First-principles data

PET-OMAD-S (machine-learned potential) gives LaAuS2 (R-3m) a V/N of 30.5 Å³/atom. MACE-MPA-0 (machine-learned potential) gives CuAg3Al4O8 (R-3m) a V/N of 11.2 Å³/atom. r²SCAN gives Zn3Al5 (R-3m) a V/N of 15.5 Å³/atom. r²SCAN predicts that TaMo2N3 (P-31m) has a V/N of 10.2 Å³/atom. LDA gives Sc3Ti3FeBiSb (P-6) (remark: doubtful) a V/N of 18.9 Å³/atom. PBEsol gives Ti6Ge2Pt (P-62m) a V/N of 16.0 Å³/atom. HSE06 predicts that Ga5AlP4As2 (Cm) has a V/N of 21.2 Å³/atom. r2SCAN+rVV10 predicts that Pd5Ag2Au (Cmmm) has a V/N of 15.5 Å³/atom. MACE-MPA-0 (machine-learned potential) gives Mg4IrCu2 (R-3m) a V/N of 17.3 Å³/atom. PBEsol predicts that ordered MgMnTe1.5Se0.5 (Fmm2) (remark: not the ground state) has a V/N of 30.0 Å³/atom. PET-MAD-S 1.6 (machine-learned potential) gives RuRhAlSi (F-43m) a V/N of 12.7 Å³/atom. PBEsol predicts that ordered Zn1.5Cd0.5As2O7 (P1) has a V/N of 12.4 Å³/atom. r2SCAN+rVV10 predicts that MnAl5 (P-62m) has a V/N of 14.0 Å³/atom. PBEsol gives Zn3CoTe4O12 (P-1) a V/N of 11.8 Å³/atom. r²SCAN predicts that silver antimony sulfide (P2/c) has a V/N of 22.3 Å³/atom. When AgSbS2 (C2/c) is measured, the volume is 23.17 Å³/atom (diffraction). MACE-MPA-0 (machine-learned potential) predicts that Ag3Cu (P4/nmm) has a V/N of 16.5 Å³/atom.